Task: estimate the PBE+U result for 2H delafossite AgCoO2 ((0001)-plane biaxial strain: +1.5%).
Answer: calculated band gap 1.31 eV

In the lab, unstrained Ag2SO4 (Fddd) shows a volume of 13.40 Å³/atom (diffraction).
Q: What does PET-OMAD-S+D3(BJ) (machine-learned potential) give for thenardite-type Ag2SO4 ((100)-plane biaxial strain: -2%)?
A: The volume per atom is 12.9 Å^3/atom.

Q: What does DFT (PBE) give for PbGe9 (Imm2) (-1.5% uniaxial strain along [100])?
A: The cell parameter a is 4.092 Å, the unit-cell edge length b is 20.88 Å, the unit-cell edge length c is 5.950 Å, the ρ_calc is 5.625 g/cm³, the mean nearest-neighbor separation is 2.522 Å and the minimum first-shell distance around Pb is 2.702 Å.

Task: estimate the DFT (PBEsol) result for L12 PdAu3 (Pm-3m) (+3% uniaxial strain along [001], other dimensions held).
Answer: lowest optical-branch frequency at the BZ center (negative for an imaginary mode) 85.19 1/cm

Task: estimate the PET-OMAD-S (machine-learned potential) result for ordered Sn0.5Ge0.25Si0.25 (C2/m, no. 12).
Answer: E_f 0.10 eV atom⁻¹

Task: estimate the DFT (LDA) result for K2RbBiCl6 (Fm-3m, no. 225) (under 3 GPa).
Answer: electron effective mass 0.53 m₀

Task: estimate the SevenNet-l3i5 (machine-learned potential) result for ScSi2VO8 (I-4m2, no. 119).
Answer: volume per atom 10.3 Å^3/atom

Q: What does DFT (PBEsol) give for MoNb2CN2 (P3m1, no. 156)?
A: The compression modulus is 316 GPa.